{"formula": "Pb₃SnTe₄ (lead tin telluride)", "sg": "Pm3̄m", "case": "(110)-oriented surface", "xc": "DFT-r2SCAN", "remark": "on (110), next to Sn and Te", "r2SCAN H₂(g) dissociative chemisorption barrier [eV]": 1.57, "DFT-r2SCAN transition-state energy for bond cleavage in H₂ [eV]": 1.57}
{"formula": "Sr₃Ru₃O₁₃ (strontium ruthenium oxide)", "sg": "P1̄", "xc": "DFT-r2SCAN", "crystal density [g/cm³]": 4.85, "energy relative to competing phases [meV per atom]": 21, "atomisation energy per atom [eV per atom]": 4.92, "N(E_F) [per eV per atom]": 0.27}
{"formula": "ordered CdTe₀.₀₆₂₅S₀.₉₃₇₅(310)", "sg": "Im3̄m", "xc": "r²SCAN+rVV10", "surface energy per unit area [J/m²]": 0.65}
{"formula": "Al3SiCN3", "sg": "Cmc21", "xc": "DFT-HSE06", "theoretical energy band gap [eV]": 4.57}
{"formula": "Ba4 Sb2 Te1", "sg": "I4̄2d", "xc": "DFT-HSE06", "theoretical energy band gap [eV]": 1.58}
{"formula": "PbMg11Te12", "sg": "P3m1", "xc": "DFT-r2SCAN", "bulk modulus B_0 [GPa]": 36}
{"formula": "Ta2RuAu", "sg": "Fm-3m", "xc": "DFT-r2SCAN", "formation energy [eV per atom]": 0.09}
{"formula": "Ag1 Be4 O7 Sb1", "sg": "P6₃mc", "xc": "DFT-r2SCAN", "net magnetization [μB per atom]": 0.00}
{"formula": "RbZr₂N₃ (rubidium zirconium nitride)", "sg": "P3̄m1", "case": "(0001)-oriented surface", "xc": "DFT-r2SCAN", "remark": "may be polar", "surface energy per unit area [J/m²]": 1.96}
{"formula": "O5 Se2(101̄)", "sg": "P2₁/c", "xc": "r²SCAN+rVV10", "surface energy per unit area [J/m²]": 0.19}
{"formula": "Ta₆PdSb (tantalum palladium antimonide)", "sg": "Cmcm", "xc": "DFT-PBEsol", "formation energy [eV per atom]": -0.07}
{"formula": "CdSn₂₃O₃₆ (cadmium tin oxide)", "sg": "P1", "xc": "rev-vdW-DF2", "net magnetization [μB per atom]": 0.00}
{"formula": "GaAlN2", "sg": "Pna21", "xc": "derived from a search for surface states (r²SCAN)", "remark": "may differ on a face or cut of like energy", "semi-local surface gap normalised to the bulk value, E_g,surf/E_g,bulk [%]": 75}
{"formula": "BiInO₃ (bismuth indium oxide)", "sg": "R3c", "xc": "DFT-HSE06", "theoretical minimum direct band gap [eV]": 4.44}
{"formula": "Ge6 In14 Pd1 S28(010)", "sg": "P1̄", "xc": "DFT-r2SCAN", "ionization potential [eV]": 5.40}
{"formula": "BaCaMgH6", "sg": "R3", "xc": "DFT-r2SCAN", "theoretical energy band gap [eV]": 3.65}
{"formula": "Ni3Al2Si", "sg": "P-3m1", "xc": "DFT-r2SCAN", "crystal density [g/cm³]": 6.29, "energy relative to competing phases [meV per atom]": 23, "atomisation energy per atom [eV per atom]": 4.89, "N(E_F) [per eV per atom]": 0.29}
{"formula": "NiGe2O6", "sg": "P42/mnm", "xc": "DFT-HSE06", "theoretical energy band gap [eV]": 1.66}
{"formula": "intermetallic Li₂PdCu", "sg": "Fm3̄m", "xc": "DFT-r2SCAN", "formation energy [eV per atom]": -0.19}
{"formula": "CsZr9Bi6N6", "sg": "P31m", "xc": "DFT-r2SCAN", "volume [Å3/atom]": 22.2}
{"formula": "Ba1 Ge1 Mg1 O4", "sg": "P6₃", "xc": "DFT-r2SCAN", "net magnetization [μB per atom]": 0.00}
{"formula": "PbAl₂O₄ (lead aluminum oxide)", "sg": "Cmcm", "xc": "a fit to the RPA's screening (on r²SCAN's bands)", "screening wavenumber [Å⁻¹]": 1.30}
{"formula": "SrIF", "sg": "P4/nmm", "case": "(001) surface", "xc": "r²SCAN+rVV10", "surface energy per unit area [J/m²]": 0.13}
{"formula": "K₂La₂Se₃ (potassium lanthanum selenide)", "sg": "R3̄m", "xc": "rev-vdW-DF2", "sliding energy barrier [meV/Å²]": 0.28, "interlayer slip barrier (harder-to-shear interface if there are two) [meV/Å²]": 0.28}
{"formula": "Li3In3SiTe4Se4", "sg": "Pc", "xc": "DFT-HSE06", "theoretical minimum direct band gap [eV]": 2.29, "theoretical E_g^SOC [eV]": 2.02}
{"formula": "BiInF₈ (bismuth indium fluoride)", "sg": "C2/m", "xc": "HSE06+D3", "volume [Å3/atom]": 18.0}
{"formula": "PbMgI₄ (lead magnesium iodide)", "sg": "P2/m", "xc": "a hybrid's calculation of manganese's light (HSE06 ΔSCF on r²SCAN+U's structure, scaled to measurement)", "Mn²⁺ emission energy [eV]": 1.86}
{"formula": "beta-pyrochlore CsW₂O₆(210)", "xc": "DFT-r2SCAN", "surface energy per unit area [J/m²]": 0.63}
{"formula": "ScAlF6", "sg": "R-3", "xc": "DFT-r2SCAN", "bulk modulus B_0 [GPa]": 22}
{"formula": "Rb₂C₉ (rubidium carbide)", "sg": "P6/mmm", "xc": "DFT-r2SCAN", "crystal density [g/cm³]": 3.32, "atomisation energy per atom [eV per atom]": 6.34, "N(E_F) [per eV per atom]": 0.303}
{"formula": "Ca1 O5 Pt1 Si1", "sg": "P1̄", "xc": "DFT-HSE06", "theoretical energy band gap [eV]": 2.52}
{"formula": "Ca2Ta2O7", "sg": "Fd-3m", "case": "(111) surface", "xc": "DFT-r2SCAN", "remark": "may be polar", "surface energy per unit area [J/m²]": 2.23}